| formula | symmetry | system | functional | remark | result | experiment |
|---|---|---|---|---|---|---|
| Cs2SO4 | Pnma | - | rev-vdW-DF2 | - | calculated least direct gap 5.31 eV | - |
| CdSr$_{2}$Ge$_{2}$OS$_{6}$ | No. 113 | - | PBEsol | - | calculated band gap 2.3 eV | band gap 3.62 eV (optical) |
| C15b Ni$_{5}$Zr | - | - | optB88-vdW | - | magnetic moment 0.0 μB/atom | - |
| SnCdTl$_{2}$Se$_{4}$ | No. 121 | - | r2SCAN | - | formation energy -0.6 eV/atom | - |
| hcp Dy | No. 194 | - | AM05 | - | longitudinal speed of sound 2.92 km/s; transverse speed of sound 1.71 km/s; Debye temperature 181 K | longitudinal speed of sound 3.07 km/s, transverse speed of sound 1.733 km/s (293 K), Debye temperature 155 K (calorimetric, fit at T near theta/2) |
| monoclinic CuO | C2/c | - | r2SCAN+U | the highest polar mode's | TO phonon at Γ 547 cm⁻¹ | - |
| rock-salt LiH | - | - | vdW-DF3-opt2 | - | volume 8 Å³/atom | volume 8.45 Å³/atom (diffraction) |
| BiCu3S3 | P212121 | - | RPBE | - | lattice constant a 6.882 Å; lattice constant b 8.379 Å; lattice constant c 10.415 Å | a = 6.716, b = 7.723, c = 10.395 Å (diffraction, on the paper's own axes) |
| Magnéli phase V$_{4}$O$_{7}$ | - | - | BLYP | - | lattice constant a 5.608 Å; lattice constant b 6.883 Å; lattice constant c 7.111 Å; cell angle α 64.30 degrees; cell angle β 70.55 degrees; cell angle γ 75.11 degrees | a = 5.504 Å (four-circle X-ray diffraction, on the paper's own axes) |
| orthorhombic LaInO3 | Pnma | - | rVV10 | - | volume 15 Å³/atom | volume 13.97 Å³/atom (295 K, diffraction) |
| C | No. 227 | - | PBEsol | - | highest phonon at Γ with LO-TO splitting 1306 cm⁻¹ | zone-centre LO phonon 1335 cm⁻¹ (diamond) |
| orthorhombic Ba2SiO4 | Pnma | on the r2SCAN structure | HISS | - | calculated least direct gap 7.23 eV | - |
| chiolite (Al$_{3}$Na$_{5}$F$_{14}$) | - | - | HSE06 | - | calculated band gap 9.0 eV | - |
| tetragonal TlInTe2 | I4/mcm | - | BLYP | - | formation energy -0.4 eV/atom | - |
| alpha-AgGaO2 | R-3m | - | PBEsol | - | bulk modulus 156 GPa | bulk modulus 169 GPa (3-layer polytype, powder, synchrotron XRD to 9.7 GPa) |
| BaSm2CuO5 | Pnma | - | revPBE+D3 | of the electrons alone, at long wavelengths | refractive index 2.56; birefringence 0.516 | - |
| YAu2 | I4/mmm | - | PBE | - | volume 21 Å³/atom | - |
| orthorhombic CsPbBr3 | Pnma | on the r2SCAN+rVV10 structure | G0W0 from PBE | - | calculated least direct gap 3.44 eV | - |
| AlCr$_{2}$C MAX phase | - | - | PBE0 | - | magnetic moment 0.0 μB/atom | - |
| B1 RbCl | - | - | HSE06+D3 | - | TO phonon at Γ 126 cm⁻¹ | zone-centre TO phonon 116 cm⁻¹ (infrared reflectivity oscillator fit) |
| beryllonite (sodium beryllium phosphate) | P2_1/c | structure relaxed with r2SCAN+D4 | r2SCAN | - | electronic permittivity 2.44 | - |
| L12 Rh$_{3}$Hf | - | - | HSE06, corrected for spin-orbit coupling | - | formation energy -0.9 eV/atom | - |
| eta-Ni$_{3}$Ti | No. 194 | - | revTPSS | - | lattice constant a 5.035 Å; lattice constant c 8.206 Å | a = 5.1, c = 8.3 Å (D0_24) |
| EuLi$_{2}$GeS$_{4}$ | No. 121 | geometry optimized with r2SCAN | r2SCANh | - | calculated least direct gap 1.42 eV | - |
| Ru$_{4}$CeSb$_{12}$ | No. 204 | - | PBEsol | - | lattice constant a 9.250 Å | a = 9.266 Å (filled skutterudite) |
| FePS$_{3}$ | No. 12 | geometry optimized at the r²SCAN+rVV10 level | r2SCAN0 | - | calculated least direct gap 3.89 eV | - |
| antifluorite Mg$_{2}$Ge | - | - | r2SCAN+rVV10 | - | longitudinal speed of sound 6.27 km/s; transverse speed of sound 4.00 km/s; Debye temperature 471 K | Debye temperature 492 K (single crystal, from elastic constants) |
| delta3-MoN | - | - | SCAN | - | magnetic moment 0.0 μB/atom | - |
| MgTa2O6 | P42/mnm | - | HSE06+D3 | of the electrons alone, at long wavelengths | refractive index 2.09; birefringence 0.0920 | refractive index 2.18 (along c, direct focusing in a polarizing microscope) |
| rhombohedral Sb | No. 166 | - | BEEF-vdW | - | volume 34 Å³/atom | volume 29.99 Å³/atom (78 K, diffraction) |
| NbBr$_{5}$ | No. 2 | geometry optimized at the r²SCAN+rVV10 level | G0W0 from HSE06 | - | calculated band gap 3.2 eV | NbBr5 (phase not stated): band gap 2.0 eV |
| GdC2 | I4/mmm | - | HSE06 | - | formation energy -0.2 eV/atom | formation enthalpy -25 kcal/mol (298 K) |